Benchmark for Rb2USi4O12 (P-1)

Volume. Calculations give 15.2 Å³/atom with r2SCAN+rVV10 and 15.72 Å³/atom with DFT (r2SCAN). In the lab it is 15.75 Å³/atom (293 K, diffraction).